Compound, Theory, Remark, Highest zone-center phonon frequency [cm-1], experimental value
rhombohedral Sb₂Te₃, r2SCAN+D3(BJ), without LO-TO splitting, 174, "highest zone-centre phonon = 165.3 cm⁻¹ (rhombohedral layered tetradymite type, single crystal, 300 K, Raman spectroscopy)"